Simulation summary

crystal	symmetry	system	method	remark	result	experimental value
tetragonal Cd₂Ca	I4/mmm	-	AM05	-	enthalpy of formation -0.26 eV per atom	-
rhombohedral Zn₆MgSe₇	R3m	-0.8% biaxial strain in the (0001) plane	PET-MAD-S 1.6+D3(BJ) (machine-learned potential)	-	strain-induced change in total energy 1.144 meV per atom; direction-averaged in-plane stress σ_ip (positive for tension) -1.021 GPa	-
tetragonal MnVP	P4/nmm	-	r2SCAN	doubtful	net magnetization 0.32 μB per atom	-
cubic perovskite lead zirconate	-	-	SCAN	-	incompressibility 174 GPa	PbZrO3 (orthorhombic (I), Pbam): bulk modulus 154 GPa (Birch-Murnaghan fit with K' fixed at 4, high-pressure X-ray diffraction)
PbSnTe₂	-	sheet	HSEsol	doubtful	electron affinity χ 3.43 eV	-
rhombohedral AlBNAs	R3m	-0.75% biaxial strain in the (0001) plane	PBE	-	average volume per atom 12.5 Å³ per atom	-
hexagonal YSeH	P-6m2	-2.4% uniaxial strain along [11-20]	r2SCAN+rVV10	-	strain-induced change in total energy 5.227 meV per atom; uniaxial stress (+ tensile, − compressive) -4.232 GPa	-
cubic barium metaplumbate	-	-	PBE	-	average volume per atom 16.5 Å³ per atom	BaPbO3 (C2/m): volume 15.47 Å³/atom (diffraction)
rhombohedral V₃TiO₆	R3	+1% biaxial strain in the (0001) plane	PBEsol	-	computed energy gap 0.00 eV	-
monoclinic SnMgSi₂O₇	C2	-	SevenNet-l3i5 (machine-learned potential)	-	average volume per atom 11.6 Å³ per atom	-
gamma-TaNO	-	+2% biaxial strain in the (001) plane	PET-OMAD-S (machine-learned potential)	-	strain-induced change in total energy 15.70 meV per atom; direction-averaged in-plane stress σ_ip (positive for tension) 9.157 GPa	-
W₃SnSe₆Te₂	-	sheet	PBEsol	doubtful: the gap is so narrow that the bands may be crossed or inverted	computed smallest direct gap 0.110 eV	-
cubic In₃Sb	Fm-3m	-	PET-OMAD-S (machine-learned potential)	-	average volume per atom 26.1 Å³ per atom	-
Na5Cl3Br2	Immm	-	PET-OMat-S (machine-learned potential)	-	lowest ω_opt(Γ) (< 0 if imaginary) 60.66 cm⁻¹	-
rhombohedral Mn₂IrBa₃O₉	R3m	-	PBEsol	-	enthalpy of formation -2.14 eV per atom	-
tetragonal perovskite lead titanate	-	+1% biaxial strain in the (110) plane	PBE0	-	computed energy gap 4.00 eV	-
Zr2N	P42/mnm	-1.5% biaxial strain in the (001) plane	PBEsol	-	computed energy gap 0.00 eV	-
monoclinic VTiO₄	Pc	-	PBEsol	-	average volume per atom 10.1 Å³ per atom	-
tetragonal Al₃Ni₉C	P4/mmm	-1.2% biaxial strain in the (001) plane	PBE	-	strain-induced change in total energy 2.574 meV per atom; direction-averaged in-plane stress σ_ip (positive for tension) -3.021 GPa	-
Cd3HgTe4	Pm	-3% uniaxial strain along [010]	optB88-vdW	doubtful: the gap is so narrow that the bands may be crossed or inverted	computed smallest direct gap 0.069 eV	Cd0.75Hg0.25Te (alloy, F-43m): optical gap 1.03 eV (film, electrodeposited, annealed at 300 C, optical absorption)
trigonal Zn₂Pb₂S₃Te	P3m1	-	PBE	-	average volume per atom 29.0 Å³ per atom	-
A-type yttrium oxide	-	+2% biaxial strain in the (11-20) plane	GW (G0W0@PBEsol)	-	computed smallest direct gap 5.916 eV	unstrained Y2O3 (Ia-3): band gap 5.6 eV (approximate)
GeSi7	Cm	started as Cm	GW (G0W0@PBEsol)	-	computed smallest direct gap 1.359 eV	-
MgSnSe2	P4mm	-	rev-vdW-DF2	-	lowest ω_opt(Γ) (< 0 if imaginary) 26.35 cm⁻¹	-
Al3As2Sb	P3m1	+1% biaxial strain in the (0001) plane	r2SCAN+D3(BJ)	-	electron effective mass 0.21 mₑ	-
tetragonal WVO₅	I4mm	on the lattice of ZrWO5	PBEsol	-	electronic density of states near the Fermi level (within about 0.2 eV) 0.377 states/eV per atom; spin polarisation near the Fermi level 84.40 %; largest atomic spin magnetic moment 0.895 μB	-
MoW₂S₄Se₂	-	sheet, +3% biaxial strain in its plane	LDA	doubtful	electron affinity χ 4.71 eV	-
orthorhombic Ti₃NbC₂Si₂	Pmm2	+1% biaxial strain in the (010) plane	r2SCAN+rVV10	-	electronic density of states near the Fermi level (within about 0.2 eV) 0.615 states/eV per atom	-
orthorhombic Mn₃PbFe₄O₁₂	Immm	-	PBE+U	-	average volume per atom 10.8 Å³ per atom	-
CsCl-type RhZr	-	-	r2SCAN	-	average volume per atom 17.6 Å³ per atom	volume 17.24 Å³/atom (diffraction)
hexagonal MoZrTe₄	P-6m2	-	LDA	-	electronic density of states near the Fermi level (within about 0.2 eV) 0.378 states/eV per atom	-
rhombohedral NiPdSi₄	R-3m	-	PBE	doubtful: it includes the strain energy of another functional's geometry	enthalpy of formation -0.24 eV per atom	-